Simulation summary

compound, symmetry, functional, result, measured
CoAsO₄, Cmmm, DFT-r2SCAN, magnetization M 0.0 μB/atom, -
PbFCl-type BaHBr, -, r²SCAN+rVV10, cell volume per atom 25 Å³/atom, volume = 25.79 Å³/atom (diffraction)